DFT results

SiO2 (space group Ima2), +2% uniaxial strain along [100]
functional: PBEsol
atomic volume: 18.2 Å³/atom
experiment: unstrained SiO2 (P3121): volume = 12.56 Å³/atom (diffraction)

PdNi3 (space group P4/mmm)
functional: EAM (force field)
atomic volume: 12.0 Å³/atom

NbW2Mo (space group Pmmm)
functional: RPBE
atomic volume: 16.7 Å³/atom

Pt2Al3 (space group P-3m1), at 8 GPa
functional: LDA
atomic volume: 15.0 Å³/atom

4H-SiC (space group P63mc), biaxially strained by -1% in the (0001) plane
functional: GFN1-xTB (tight binding)
atomic volume: 11.1 Å³/atom
experiment: unstrained SiC (R3m): volume = 10.35 Å³/atom (diffraction)

delafossite AgInO2, biaxially strained by -0.5% in the (0001) plane
functional: PET-MAD-S 1.6 (machine-learned potential)
atomic volume: 14.6 Å³/atom
experiment: unstrained AgInO2 (R-3m): volume = 14.63 Å³/atom (diffraction)

Na2InAl (space group F-43m)
functional: PBEsol
atomic volume: 22.4 Å³/atom

modderite (CoAs)
functional: PBE
atomic volume: 13.4 Å³/atom
experiment: volume = 13.52 Å³/atom (diffraction)

V3Co2NiSi3 (space group P3m1)
functional: PBE
atomic volume: 13.6 Å³/atom

VOCl (space group Pmmn), +1.5% biaxial strain in the (001) plane
functional: r2SCAN+rVV10
atomic volume: 16.6 Å³/atom
experiment: unstrained VOCl (Pmmn): volume = 16.44 Å³/atom (diffraction)

AlScSi2O7 (space group C2)
functional: MACE-MPA-0 (machine-learned potential)
atomic volume: 10.8 Å³/atom

Co2Ni5Al7 (space group P2/m), biaxially strained by +1.2% in the (010) plane
functional: MEAM (force field)
atomic volume: 12.1 Å³/atom

FeCoAs2 (space group Pmn21)
functional: PBEsol
atomic volume: 12.8 Å³/atom

BiSeBr (space group Pnma)
functional: LDA
atomic volume: 27.8 Å³/atom

NaFeO2 (space group C2/m)
functional: PBE
atomic volume: 10.9 Å³/atom
experiment: NaFeO2 (Pna21): volume = 13.60 Å³/atom (diffraction)

BaSrAu10 (space group P6/mmm), +1.6% uniaxial strain along [0001]
functional: PET-MAD-S 1.6 (machine-learned potential)
atomic volume: 22.0 Å³/atom

In2GaAlO6 (space group R3)
functional: SevenNet-0+D3(BJ) (machine-learned potential)
atomic volume: 11.1 Å³/atom

h-BN (space group P63/mmc), under uniaxial strain of +1.2% in the [11-20] direction
functional: LDA
atomic volume: 8.7 Å³/atom
experiment: unstrained BN (P63/mmc): volume = 9.04 Å³/atom (diffraction)

AlB2-type CaSi2 (space group P6/mmm)
functional: PBEsol
atomic volume: 19.8 Å³/atom
experiment: CaSi2 (P-3m1): volume = 22.25 Å³/atom (diffraction)

SrPSe3 (space group P21/c), -0.75% biaxial strain in the (001) plane
functional: PET-MAD-S 1.6 (machine-learned potential)
atomic volume: 27.1 Å³/atom
experiment: unstrained SrPSe3 (P21/c): volume = 26.68 Å³/atom (diffraction)

Ba2ZrTe4 (space group I4/mmm)
functional: PET-OMat-S (machine-learned potential)
atomic volume: 39.5 Å³/atom

RhPd (space group P4/mmm), -2.4% uniaxial strain along [110]
functional: MACE-MPA-0 (machine-learned potential)
atomic volume: 14.7 Å³/atom

CsRbMnCl4 (space group I4mm), AFM stacking of FM (001) layers
functional: PBE
atomic volume: 31.8 Å³/atom

Zn2SSe (space group Ima2)
functional: PBE
atomic volume: 21.8 Å³/atom

InNbO4 (space group Cmmm), biaxially strained by +3.6% in the (010) plane
functional: PBE
atomic volume: 13.5 Å³/atom
experiment: unstrained InNbO4 (P2/c): volume = 11.96 Å³/atom (diffraction)

HfNb4N5 (space group I4/mmm), at 6 GPa
functional: PET-OMAD-S (machine-learned potential)
atomic volume: 10.5 Å³/atom

rock-salt MgS (space group Fm-3m)
functional: PBE
atomic volume: 17.8 Å³/atom
experiment: volume = 17.61 Å³/atom (diffraction)

InAlBN3 (space group P3m1)
functional: MACE-MPA-0 (machine-learned potential)
atomic volume: 10.7 Å³/atom

Pt5Al3 (space group Pbam), biaxially strained by -1.2% in the (001) plane
functional: PET-OMat-S (machine-learned potential)
atomic volume: 14.7 Å³/atom

Co2Ni2PbGe (space group P3m1), at 5 GPa
functional: PBEsol
atomic volume: 12.6 Å³/atom

Ta6CN2 (space group P312), +1.2% uniaxial strain along [0001]
functional: PET-OMAD-S (machine-learned potential)
atomic volume: 13.3 Å³/atom

Zr3AlC2 MAX phase
functional: SevenNet-l3i5 (machine-learned potential)
atomic volume: 16.1 Å³/atom